| Compound | Space group | System | Theory | Calculated E_g [eV] | observed |
|---|---|---|---|---|---|
| RbPBr6 | C2/m, monoclinic | - | DFT-HSE06 | 1.6 | - |
| MgRuGa | I4mm | - | DFT (LDA) | 0.0 | - |
| platinum(II) sulfide | P42/mmc, tetragonal | +2% uniaxial strain along [100], other dimensions held | GFN1-xTB (tight binding) | 0.0 | unstrained PtS (P42/mmc): optical gap 0.8 eV (300 K, direct) |
| CsRbCa2Bi2 | P4mm, tetragonal | - | WC | 0.9 | - |
| MnZnGa | P4/nmm | - | r2SCAN-L | 0.0 | - |
| strontium peroxide | Cmcm, orthorhombic | -1% uniaxial strain along [100] | DFT-HSE06 | 4.4 | - |
| Ti2Ru3Ni | R-3m, rhombohedral | - | LAK | 0.0 | - |
| SrLaZnIn | F-43m, cubic | - | DFT-HSE06 | 0.0 | - |
| Ti3Au | I4/mmm, tetragonal | on the lattice of Ti3Cu | HISS | 0.0 | unstrained Ti3Au (A15, Pm-3n): band gap 0 eV (a metal, no gap) |
| Sc3Mo | Immm | - | rMS-RPBEl | 0.0 | - |
| Y2Fe4Si3Ge | Amm2, orthorhombic | +2.4% biaxial strain in the (001) plane | DFT-r2SCAN | 0.0 | - |
| GaAlInBP4 | Pm, monoclinic | - | DFT-HSE06 | 1.3 | - |
| Cs2TlInO4 | P2/m | - | DFT-PBEsol | 1.4 | - |
| wurtzite cadmium telluride | P63mc, hexagonal | +3% biaxial strain in the (11-20) plane, other dimensions held | GLLB-SC | 1.0 | CdTe (hexagonal, P63mc): optical gap 1.41 eV (SILAR-grown polycrystalline film, 272 nm thick, grain size about 22 nm) |
| W5Mo4 | I4/mmm, tetragonal | -3% biaxial strain in the (100) plane, other dimensions held | DFT-r2SCAN | 0.0 | - |
| MgZnSn2P3Sb | P1 | - | r2SCAN0+SOC | 2.1 | - |
| Rb2CaMgAs2 | P-4m2 | - | DD-r2SCANH | 2.4 | - |
| Hg5Se2Te3 | I-4m2, tetragonal | - | r2SCAN+D4 | 0.0 | - |
| TaInS2 | P-6m2 | +2.4% uniaxial strain along [0001] | WC | 0.0 | - |
| Ta2Nb2CN3 | Amm2 | - | optB88-vdW | 0.0 | - |
| Ag2SnSSe2 | Cmc21, orthorhombic | - | DFT-HSE06 | 0.8 | - |
| Y3Zn | P4/mmm | - | DFT-PBEsol | 0.0 | - |
| TiPtPd2 | P4/mmm, tetragonal | - | r2SCAN+rVV10 | 0.0 | - |
| KAg2PS4 | I-42m, tetragonal | - | DFT-HSE06 | 2.4 | optical gap 2.92 eV (at an unstated temperature, from a Tauc plot) |